Computed values

Ta4Mo in R-3m, +2.25% uniaxial strain along [11-20], other dimensions held by HSE06 → theoretical VBM–CBM gap 0.00 eV
BaCaSbF in P4/nmm by DD-PBE0 → theoretical VBM–CBM gap 2.08 eV
TiNb in I4/mmm by HSE06 → theoretical VBM–CBM gap 0.00 eV
RbLi2F3 in I4/mmm by DD-r2SCANH → theoretical VBM–CBM gap 13.21 eV
Mg2Cd2ZnTe5 in Imm2 by M06-SX → theoretical VBM–CBM gap 2.31 eV
Ca2Ga2Se5 in P-3m1, keeping the Ca2Al2Se5 lattice by GW (G0W0@r2SCAN) → theoretical VBM–CBM gap 1.42 eV
CaPtIn2 in Cmcm by GGA-PBEsol → theoretical VBM–CBM gap 0.00 eV [experiment: band gap = 0 eV (metallic, no gap)]
LaAu2ZnAl in I-4m2 by MS-B86bl → theoretical VBM–CBM gap 0.00 eV
NbSn3S8 in P-3m1 by optPBE-vdW → theoretical VBM–CBM gap 0.00 eV
Sr3SiO5 in I4/mcm by HSE03 → theoretical VBM–CBM gap 5.29 eV
Mg4Sn3GeP8 in P1 by AM05 → theoretical VBM–CBM gap 1.43 eV
ZrGeO4 in Cmmm, +1.6% isotropic strain within the (010) plane by LMBJ → theoretical VBM–CBM gap 2.92 eV
LaInO3 in P6_3/mmc by GAM → theoretical VBM–CBM gap 2.43 eV
Hf3ZrSe5Te3 in P3m1, keeping the Hf3TiSe5Te3 lattice by MS2 → theoretical VBM–CBM gap 0.00 eV
HfPt2Au in I4/mmm, +0.5% biaxial strain in the (001) plane by r²SCAN → theoretical VBM–CBM gap 0.00 eV
AlSc2In3N6 in P3m1 by HSE06 → theoretical VBM–CBM gap 2.82 eV
Au3CuCl4 in I-42m by SOGGA11-X → theoretical VBM–CBM gap 2.87 eV
SrPt2Hg3 in P6/mmm by HSE06 → theoretical VBM–CBM gap 0.00 eV
NbMoRh2Al4 in P-4m2 by r2SCAN+SOC → theoretical VBM–CBM gap 0.00 eV
YAuSe2 in C2/m by LDA → theoretical VBM–CBM gap 1.17 eV
ScGa2AlN4 in Amm2 by mBEEF → theoretical VBM–CBM gap 2.80 eV
MoCoRh5Ga in Pmmm by HSE06 → theoretical VBM–CBM gap 0.00 eV
ordered Sr0.5Ca0.5Au in Amm2 by HSE06 → theoretical VBM–CBM gap 0.00 eV
Ti3Ge5As in C2 by LDA → theoretical VBM–CBM gap 0.00 eV
LaNi2P2 in I4/mmm, under an applied pressure of 7.5 GPa by PBEsol+DMFT → theoretical VBM–CBM gap 0.00 eV [experiment: LaNi2P2 (I4/mmm) at ambient pressure: band gap = 0 eV (metallic, no gap)]
cubic ReO3 in Pm-3m, at 6 GPa by HSEsol → theoretical VBM–CBM gap 0.00 eV [experiment: ReO3 (Pm-3m) at ambient pressure: band gap = 0 eV (a metal, no gap)]
Ag2AuTlTiS4 in P-42m by vdW-DF3-opt2 → theoretical VBM–CBM gap 1.17 eV
AgCuF6 in R-3, +2.4% biaxial strain in the (11-20) plane, other dimensions held by TASK → theoretical VBM–CBM gap 0.66 eV
InNbO4 in C2/m, keeping the GaNbO4 lattice by HSE06 → theoretical VBM–CBM gap 5.21 eV
TiCoPdGa in I-4m2, at 4 GPa by LAK → theoretical VBM–CBM gap 0.00 eV
VMoS4 in Amm2 by HSE06+D3(BJ) → theoretical VBM–CBM gap 0.00 eV
ZnIn2SnN4 in I-4 by r2SCANh → theoretical VBM–CBM gap 0.72 eV